In the lab, In0.5Ga0.5N (alloy, wurtzite, P63mc) shows a band gap of 1.75 eV (film, 295 K, optical absorption). PBEsol predicts that GaInN2 (R3m) (+2% (0001) biaxial strain, out-of-plane dimension fixed) (remark: doubtful: the gap is so narrow that the bands may be crossed or inverted) has a theoretical min. direct gap of 0.107 eV. r2SCAN+rVV10 predicts that Br6Cs2MgSr (Fm-3m) has a theoretical min. direct gap of 4.915 eV. r2SCAN gives CuFr5O2Po (P4/mmm) ([110] axis strained by +1.5%, remaining dimensions unchanged) a theoretical min. direct gap of 0.382 eV. HSE06 gives Ba2GaNbO6 (I4/mmm) (at the lattice parameters of Sr2GaNbO6) a theoretical min. direct gap of 5.094 eV. Measurements on BaCd2As2 (CaAl2Si2-type trigonal, P-3m1) at ambient pressure find a band gap of 0.4 eV (ceramic, four-probe electrical resistivity versus temperature). LDA gives CaAl2Si2-type BaCd2As2 (P-3m1) (at 0.5 GPa) a theoretical min. direct gap of 0.271 eV. As measured, unstrained Y2S3 (monoclinic, P21/m) has a band gap of 2.58 eV. HISS+SOC gives yttrium sesquisulfide (C2/c) (at the lattice parameters of Sc2S3) a theoretical min. direct gap of 2.401 eV. vdW-DF2 predicts that B2InN2P (I-4m2) has a theoretical min. direct gap of 0.343 eV. TASK gives Cd2HgMgTe4 (Pm) a theoretical min. direct gap of 1.473 eV. SCAN+rVV10 predicts that Al2As3B (I-4m2) (+1.5% (001) biaxial strain) has a theoretical min. direct gap of 1.076 eV. DSH predicts that TiGeO4 (Cmmm) has a theoretical min. direct gap of 3.736 eV. DD-r2SCANH gives Ga2N5Sc2Y (R-3m) a theoretical min. direct gap of 2.793 eV. WC predicts that O8PbSiSn2 (Cmm2) has a theoretical min. direct gap of 0.213 eV. r2SCAN+D3(BJ) gives Bi2GaInS2 (Cm) a theoretical min. direct gap of 0.658 eV. HSEsol predicts that S2Te3Zn5 (R3m) has a theoretical min. direct gap of 1.165 eV. HSE06 predicts that Cd2O6SbY (R3) has a theoretical min. direct gap of 3.506 eV. mBEEF gives BeS2Zn (P-4m2) ([001] axis strained by +3%, remaining dimensions unchanged) a theoretical min. direct gap of 4.013 eV.